First-principles data

Q: What does HSE06 give for thortveitite (Sc$_{2}$Si$_{2}$O$_{7}$) (temperature: 300)?
A: The lattice thermal conductivity (LTC) along the highest-LTC direction, HSE06-BTE, 300 K is 11.13 W/m·K, the orientation-averaged phonon thermal conductivity at 300 K excluding phonon-isotope scattering (BTE with the HSE06 hybrid functional) is 10.12 W/m·K, the 4ph share of the total scattering rate of heat-carrying phonons at 300 K (HSE06 phonon BTE) is 14.4 %, the cutoff MFP giving half of the total lattice thermal conductivity at 300 K by the BTE with the HSE06 hybrid functional is 45.6 nm, the phonon thermal conductivity along a at 300 K from the BTE with HSE06 force constants is 10.16 W/m·K and the κ$_{L}$ along b at 300 K (BTE, HSE06) is 9.06 W/m·K.
Experimentally, it has a thermal conductivity of 9.3 W/(m K) (polycrystal, 295 K, steady-state thermoreflectance).

Task: estimate the r2SCAN result for the (110) surface of ZnAl3As3S (Pmn21).
Answer: surface energy σ 0.6 J/m^2